DFT results

Q: What does GGA-PBE give for Zr$_2$HfB$_6$ (space group R$\bar{3}$m, #166)?
A: The mean atomic volume is 10.2 Å³ per atom.

Task: estimate the PBE+D3(BJ) result for hexagonal La2O2S (space group P-3m1) (+0.8% biaxial strain in the (0001) plane).
Answer: mean atomic volume 19.8 Å³ per atom
As measured, unstrained La2O2S (P-3m1) has a volume of 19.70 Å³/atom (diffraction).

Task: estimate the GGA-PBE result for wurtzite magnesium selenide (pressurized to 4.5 GPa).
Answer: mean atomic volume 25.2 Å³ per atom

Q: What does LDA give for galena (PbS) (space group Fm-3m)?
A: The mean atomic volume is 24.9 Å³ per atom.
In the lab, PbS (Fm-3m) shows a volume of 25.98 Å³/atom (200 K, diffraction).

Task: estimate the LDA result for epsilon-zirconium dihydride (space group I4/mmm, #139) (pressurized to 16 GPa).
Answer: mean atomic volume 8.0 Å³ per atom
In experiments on ZrH2 (I4/mmm) at ambient pressure, the volume is 9.25 Å³/atom (diffraction).

Task: estimate the GGA-PBEsol result for δ-hafnium mononitride.
Answer: mean atomic volume 11.4 Å³ per atom
In experiments on it, the volume is 11.53 Å³/atom (diffraction).

Task: estimate the PET-OMAD-S (machine-learned potential) result for Hf$_2$LuB$_6$ (space group R$\bar{3}$m, #166).
Answer: mean atomic volume 10.0 Å³ per atom

Task: estimate the GGA-PBE result for zinc-blende silicon carbide.
Answer: mean atomic volume 10.5 Å³ per atom
Experimentally, it has a volume of 10.35 Å³/atom (diffraction).

Q: What does r²SCAN give for TaNi2 (space group I4/mmm)?
A: The mean atomic volume is 12.9 Å³ per atom.
As measured, it has a volume of 13.11 Å³/atom (diffraction).

Task: estimate the PET-OMat-S (machine-learned potential) result for Ag$_2$CdS$_2$ (space group P$\bar{3}$m1, #164).
Answer: mean atomic volume 20.4 Å³ per atom

Q: What does GGA-PBEsol give for NiTiSi (space group F$\bar{4}$3m, #216) (pressurized to 10 GPa)?
A: The mean atomic volume is 13.3 Å³ per atom.
In experiments on NiTiSi (Pnma) at ambient pressure, the volume is 13.19 Å³/atom (diffraction).

Q: What does r²SCAN+D3(BJ) give for rock-salt AgCl (space group Fm-3m)?
A: The mean atomic volume is 20.8 Å³ per atom.
As measured, it has a volume of 21.33 Å³/atom (diffraction).

Task: estimate the PW91 result for tetragonal yttrium dicarbide (space group I4/mmm, #139) (ε_[001] = -3%, uniaxial).
Answer: mean atomic volume 13.6 Å³ per atom
Experiment gives unstrained YC2 (I4/mmm) a volume of 13.95 Å³/atom (diffraction).

Task: estimate the GGA-PBE result for LiNa$_3$ (space group Fm$\bar{3}$m, #225).
Answer: mean atomic volume 32.3 Å³ per atom

Q: What does GFN1-xTB (tight binding) give for GaN (gallium(III) nitride) (ε_[0001] = -1%, uniaxial)?
A: The mean atomic volume is 12.9 Å³ per atom.
When unstrained GaN (P63mc) is measured, the volume is 11.52 Å³/atom (diffraction).

Q: What does TPSS give for AlBAs2 (space group R3m) (at 20 GPa)?
A: The mean atomic volume is 15.7 Å³ per atom.

Task: estimate the GGA-PBEsol result for In$_2$La (space group P6$_3$/mmc, #194).
Answer: mean atomic volume 27.1 Å³ per atom

Q: What does r²SCAN give for hexagonal nickel(II) telluride?
A: The mean atomic volume is 18.3 Å³ per atom.
In the lab, NiTe (P63/mmc) shows a volume of 18.15 Å³/atom (diffraction).

Task: estimate the MACE-MPA-0 (machine-learned potential) result for rock-salt zirconium monocarbide (pressurized to 4 GPa).
Answer: mean atomic volume 13.0 Å³ per atom
In the lab, ZrC (Fm-3m) at ambient pressure shows a volume of 12.98 Å³/atom (298 K, diffraction).

Task: estimate the LDA result for CsCl-type RuSc (biaxially strained by -1% in the (001) plane).
Answer: mean atomic volume 15.3 Å³ per atom
In experiments on unstrained RuSc (Pm-3m), the volume is 16.43 Å³/atom (diffraction).

Task: estimate the PBE+D3(BJ) result for rock-salt BaTe (space group Fm-3m) (-1.5% uniaxial strain along [110]).
Answer: mean atomic volume 42.1 Å³ per atom
In experiments on unstrained BaTe (Fm-3m), the volume is 42.62 Å³/atom (diffraction).

Task: estimate the GGA-PBE result for α-strontium.
Answer: mean atomic volume 49.1 Å³ per atom
Experimentally, it has a volume of 56.32 Å³/atom (diffraction).

Q: What does GGA-PBE give for rock-salt rubidium hydride?
A: The mean atomic volume is 27.7 Å³ per atom.
As measured, it has a volume of 27.35 Å³/atom (298 K, diffraction).

Task: estimate the revPBE+D3(BJ) result for In$_2$Na (space group Fd$\bar{3}$m, #227).
Answer: mean atomic volume 26.9 Å³ per atom